Calculated properties

| crystal | space group | method | theoretical E_gap [eV] | lab value |
|---|---|---|---|---|
| Ba₄BiSc₂O₆ | No. 139 | DFT (r2SCAN) | 0.00 | - |
| montroydite (mercuric oxide) | - | r²SCAN+rVV10 | 1.50 | band gap = 1.9 eV (montroydite) |
| Ca₃Zn₃Te₂O₁₂ | No. 230 | DD-r²SCANH with spin-orbit coupling | 5.58 | - |
| AgCdBr₃ | No. 148 | hybrid DFT (HSE06) | 3.24 | - |
| Th2CBi2 | R-3m | r²SCAN+rVV10 | 0.00 | - |
| melilite-type Ba₂MgGe₂O₇ | - | hybrid DFT (HSE06) | 5.56 | - |
| aluminum tetraoxycarbide (Al₄CO₄) | No. 9 | hybrid DFT (HSE06) | 4.98 | - |
| Zn2Ga2S5 | P1 | DFT (r2SCAN) | 2.32 | - |
| ordered Mg₀.₇₅Zn₁.₂₅PtO₄ | No. 3 | hybrid DFT (HSE06) | 3.55 | - |
| KGdOF2 | Pnma | hybrid DFT (HSE06) | 4.50 | - |
| Zn₄(SH)S₃Cl | No. 31 | HSE06+D3 | 3.27 | - |
| TaTe₂I₂ | No. 12 | hybrid DFT (HSE06) | 0.00 | - |
| ordered CuGa₀.₅Al₀.₅Te₂ | No. 82 | DD-r²SCANH with spin-orbit coupling | 1.33 | CuGa0.5Al0.5Te2 (alloy, I-42d): band gap = 1.45 eV (nanostructure) |
| Lu₈Si₄O₁₉(O₂) | No. 1 | DFT (r2SCAN) | 4.09 | - |
| HgPaF₇ | No. 11 | r²SCAN+rVV10 | 4.27 | - |
| Li₄MgO₃ | No. 13 | hybrid DFT (HSE06) | 6.06 | - |
| LiBaSb | No. 194 | DD-r²SCANH with spin-orbit coupling | 1.38 | - |
| BiInO₂F₂ | No. 13 | G0W0 with spin-orbit coupling | 4.17 | - |
| anatase titanium dioxide | - | hybrid DFT (HSE06) | 3.63 | band gap = 3.2 eV (anatase, bulk value) |
| SrCaBN₂Cl | No. 62 | hybrid DFT (HSE06) | 4.41 | - |
| LiNi16Si24Te8 | P3m1 | DFT (r2SCAN) | 0.00 | - |
| IrSiTe | No. 14 | r²SCAN+rVV10 | 0.62 | - |
| Ag5AuSc2Sb4S12 | P-1 | r²SCAN+rVV10 | 1.19 | - |
| Ba₂Ca₃Si₂N₆ | No. 15 | hybrid DFT (HSE06) | 2.80 | - |